Calculated properties

crystal, symmetry, case, method, result, lab value
ordered Mg0.125Cd0.875O, "P3m1, #156", -, a switching path (energies and Berry phases in r²SCAN), intrinsic coercive field 9.6 MV/cm, -
Tl2MgCl4, "I4/mmm, #139", -, DD-r²SCANH with spin-orbit coupling, calculated E_gap 5.6 eV, -
delta-Ti3Hg, Pm-3m, -, r²SCAN+rVV10, V/N 18 A^3/atom, volume = 18.07 Å³/atom (diffraction)
Ti2Os, P-3m1, -, DFT (r2SCAN), V/N 15 A^3/atom, -
TiTa2Re, "Fm-3m, #225", -, "r²SCAN, from the Fermi surface", mean intraband plasma frequency 4.49 eV, -
LiSr2ReO6, "R-3, #148", -, DFT (r2SCAN), V/N 12 A^3/atom, -
Hf3Ta3SiAs2, "P-62m, #189", -, DFT-PBEsol, formation energy per atom -0.7 eV per atom, -
Sb2OS2 (antimony oxysulfide), "P21/m, #11", -, DFT (r2SCAN), electron effective mass for density of states calculations 0.95 m_e; minimum directional electron effective mass 0.22 m_e; effective electron mass m_n* in the direction of largest mass 4.42 m_e; CB to CB+1 separation ΔE at the CBM k-point 0.00 eV; DOS effective mass m_d* for holes 0.58 m_e; hole effective mass in the lightest direction 0.06 m_e, -
cinnabar HgTe, P3121, -, "r²SCAN, of the electrons alone, at long wavelengths", RI 3.496; linear birefringence 0.552, HgTe (F-43m): refractive index = 3.7
SrCa3Sb2O, "Imm2, #44", -, DFT (r2SCAN), ε_s 19, -
KNa3Mg4(BO3)4, R3, -, DFT (r2SCAN), total magnetic moment per atom 0.0 μB/atom, -
BaPbBr2F2, "P4mm, #99", -, DFT (r2SCAN), formation energy per atom -2.6 eV per atom, -
BiPa2SbO8, "I-4m2, #119", -, DFT (r2SCAN), ε_∞ 6.85; lowest zone-centre optical mode frequency -97 1/cm; highest zone-centre phonon wavenumber with the longitudinal-optical (LO) correction 638 1/cm, -
B2 TiOs, -, -, DFT (r2SCAN), "ρ_ph(300 K) along the best-conducting direction (r2SCAN) 4.20 μΩ cm; ρ_max/ρ_min over crystal directions in r2SCAN 1; electrical resistivity due to phonon scattering at 77 K, calculated with Ziman's formula and the r2SCAN functional 0.41 μΩ cm; phonon-limited temperature coefficient of resistivity α (r2SCAN, 300 K) 0.40 % per K; Drude momentum relaxation time at T = 300 K calculated with r²SCAN 65.9 fs; r2SCAN plasma frequency 4.20 eV", -
Ni4BeB4, "Immm, #71", -, DFT (r2SCAN), bulk modulus 239 GPa, -
WO3, P6mm, -, DFT (r2SCAN), formation energy per atom -2.3 eV per atom, "WO3 (P21/c): formation enthalpy = -842.9 kJ/mol, or -2.184 eV/atom"
CsSbS2, "C2/c, #15", -, r²SCAN with spin-orbit coupling, VB-edge spin splitting Δ_v from r2SCAN 0.000 meV; Rashba spin-orbit coupling strength at the top of the valence band in r2SCAN 0.00 eV Å; r2SCAN spin splitting at the conduction band minimum 0.000 meV; Rashba parameter at the conduction band minimum (r2SCAN) 0.00 eV Å; valley splitting at the valence band maximum (r2SCAN) 0.000 meV, -
Pd3P2S8 (palladium thiophosphate), "P-3m1, #164", -, hybrid DFT (HSE06), calculated E_gap 2.7 eV, optical gap = 2.2 eV (approximate value)
Ba2Cu2HgO4, "C2/m, #12", -, DFT (r2SCAN), total magnetic moment per atom 0.0 μB/atom, -
Na2LiNbS4, "I-4, #82", -, r²SCAN+rVV10, formation energy per atom -1.3 eV per atom, -
CaMgAs2O7, "C2, #5", -, hybrid DFT (HSE06), calculated E_gap 5.5 eV, -
Rb2TiNF3, Imm2, -, DFT (r2SCAN), ρ_calc 3.98 g/cm^3; cohesive energy per atom 4.55 eV per atom, -
paraelectric antimony sulfoiodide, -, -, r²SCAN+D4, calculated Kane energy at the minimum direct band gap 0.21 eV; calculated blueshift of the optical absorption onset from the electronic band gap 0.13 eV, -
SrCaSn, "Pnma, #62", start: r²SCAN, GW (G0W0 from r²SCAN), calculated E_gap 0.8 eV, -